DFT results

cubic GaAs by revPBE+D3 -> isotropic shear modulus 43.2 GPa, isotropic Young's modulus 108 GPa, orientation-averaged Poisson's ratio 0.245, single-crystal elastic constant C11 109 GPa, single-crystal elastic constant C12 51.0 GPa, single-crystal elastic constant C13 51.0 GPa; vs measured: shear modulus 46.6 GPa, Young's modulus 118 GPa, Poisson's ratio 0.24, C11 118.8 GPa (zinc blende), C12 53.8 GPa (zincblende, 300 K, recommended value)
AlO(OH) (Pmn21) by optB88-vdW -> lattice constant a 2.854 angstrom, lattice constant b 4.253 angstrom, unit cell dimension c 4.752 angstrom; vs measured: a = 2.832, b = 4.224, c = 4.713 Å (diffraction, on the paper's own axes)
alpha-MnMoO4 (C2/m) by SCAN -> E_form -2.1 eV atom⁻¹; vs measured: formation enthalpy -1192 kJ/mol (298 K)
GdRu2 (P63/mmc) by rVV10 -> μ_spin(Gd) 7.00 Bohr magnetons, μ_spin(Ru) 0.20 Bohr magnetons
Ba₂V₄Te₃O₁₈ (C2/c, monoclinic), r²SCAN-relaxed geometry by LAK -> calculated minimum direct energy gap 3.33 eV
rock-salt VO (Fm-3m) by PBE+U -> cell volume per atom 10 Å³ per atom; vs measured: volume 8.74 Å³/atom (diffraction)
fct FePt by PET-OMATPES (a learned potential that was trained on r2SCAN), at its own relaxed structure and not DFT's -> E_form -0.3 eV atom⁻¹; vs measured: formation enthalpy -45.9 kJ/mol (give or take 0.02)
hexagonal Fe₂P by rev-vdW-DF2 -> lattice constant a 5.762 angstrom, unit cell dimension c 3.428 angstrom; vs measured: a = 5.865, c = 3.456 Å (Fe2P type)